Within MACE-MPA-0 (machine-learned potential), a freestanding sheet of CoC₂N₂S₂ (+3% uniaxial strain in its plane, at right angles to a shortest lattice vector) (remark: without LO-TO splitting) is found to have a highest Γ-point phonon frequency of 2068 cm^-1. Within DFT (PBE), Ni3Cu3Sn2 (space group Pm) (-3% uniaxial strain along [100]) is found to have a cell volume per atom of 14 Å³/atom. Within DFT (PBE), CeIr₃B₂ (space group #191) is found to have an electron spin polarization in an energy window around E_F of 44.24 % and a maximum site-projected spin moment of 0.349 Bohr magnetons. Within r2SCAN meta-GGA, CsRbAgAuCl₆ (space group #216) is found to have a density of 4.553 g/cc, a mean NN distance of 2.755 Å, a unit-cell parameter a of 10.24 Å and an average of the 6 shortest interatomic distances from the Au site of 2.532 Å. SrCo₂P₂ (space group #139) was studied in DFT (PBEsol), where its magnetic moment per atom equals 0.1 μ_B/atom. Within MACE-MPA-0 (machine-learned potential), ScGaO₃ (space group #161) is found to have a cell volume per atom of 11 Å³/atom. VAl₃O₆ (space group #146) was studied in DFT (PBE), where its cell volume per atom equals 9 Å³/atom. YNbN2S (space group P-6m2) was studied in DFT (PBEsol) (remark: without LO-TO splitting), where its highest Γ-point phonon frequency equals 803 cm^-1. Within r2SCAN meta-GGA, ZnTiCo₆C₂ (space group #123) is found to have a formation energy per atom of 0.0 eV atom⁻¹. Mg₂ZnO₃ (space group #164) (-1.5% uniaxial strain along [0001]) was studied in GW (G₀W₀@PBE), where its theoretical E_g^dir equals 5.267 eV. RuRh (space group #5) (at 16 GPa) was studied in r2SCAN meta-GGA, where its unit-cell parameter a equals 7.997 Å, its b equals 4.617 Å, its lattice constant c equals 4.998 Å, its density equals 12.99 g/cc, its mean NN distance equals 2.610 Å and its shortest center-to-vertex distance in the Ru coordination polyhedron equals 2.607 Å. Li₂CdNb₂O₇ (space group #139) (on the lattice of Li2SrNb2O7) was studied in WC, where its theoretical band gap equals 1.5 eV. Within DFT (PBEsol), magnesium tin nitride (space group #156) (at 8 GPa) (remark: without LO-TO splitting) is found to have a highest Γ-point phonon frequency of 689 cm^-1. Within DFT (PBEsol), AgPdMn₂As₂ (space group #115) (remark: not the ground state) is found to have a density of states within about 0.2 eV of the Fermi energy of 0.610 states/eV per atom, an electron spin polarization in an energy window around E_F of -37.20 % and a maximum site-projected spin moment of 3.748 Bohr magnetons. Within DFT-LDA, AuInTe₂ (space group #187) (at 0.5 GPa) is found to have a dilatation ΔV/V of -1.237 %. lithium nitride hydride (space group #88) was studied in PBE+D3, where its theoretical band gap equals 1.9 eV. TiNiGe2 (space group Pmn21) was studied in AM05, where its theoretical band gap equals 0.0 eV. Within DFT-LDA, a freestanding sheet of ScSbSeSTe (+2% biaxial strain in its plane) (remark: doubtful) is found to have an electron affinity (EA) of 5.0 eV. Within DFT (PBEsol), gallium monoarsenide (space group #194) is found to have a cell volume per atom of 19 Å³/atom. As measured, GaAs (F-43m) has a volume of 22.59 Å³/atom (diffraction). YInN₂ (space group #123) was studied in DFT (PBE), where its formation energy per atom equals -0.7 eV atom⁻¹. W₃PtSi₅ (space group #44) was studied in DFT-LDA, where its density of states within about 0.2 eV of the Fermi energy equals 0.518 states/eV per atom. Pb2HfTiO6 (space group P4mm) (at 15 GPa) was studied in DFT (PBE), where its theoretical band gap equals 1.7 eV. SbNbSe₄ (space group #65) was studied in DFT (PBE) (remark: doubtful: it includes the strain energy of another functional's geometry), where its formation energy per atom equals -0.2 eV atom⁻¹. Within DFT (PBEsol), L12 ZnPt₃ (space group #221) is found to have a density of 18.56 g/cc, a mean NN distance of 2.740 Å, a unit-cell parameter a of 3.875 Å and an average of the 12 shortest interatomic distances from the Zn site of 2.740 Å. Experimentally, ZnPt3 (Pm-3m) has a = 3.89 Å (L1_2, stable below about 800 C).